Computed values

1. B2 Mo2 Ru1 [Pnnm]: r²SCAN mean atomic volume 11.0 Å³ per atom
2. La8 P4 Se3 [C2/m]: r²SCAN mean atomic volume 29.7 Å³ per atom
3. TbSbTe3 [R3m]: r2SCAN+rVV10 mean atomic volume 33.4 Å³ per atom
4. Cu1 Sb3 Zr5 [P6_3/mcm]: r²SCAN mean atomic volume 20.8 Å³ per atom
5. Ir1 S5 Tm7 [Cmc2_1]: r²SCAN mean atomic volume 21.2 Å³ per atom
6. As1 Se4 Te1 [C2/m]: optB86b-vdW mean atomic volume 24.9 Å³ per atom
7. Ca1 Se2 Sn1 [P4/mmm]: r²SCAN mean atomic volume 26.8 Å³ per atom
8. Ba1 Sn3 [P6_3/mmc]: r²SCAN mean atomic volume 32.3 Å³ per atom [measured: volume 30.93 Å³/atom (120 K, diffraction)]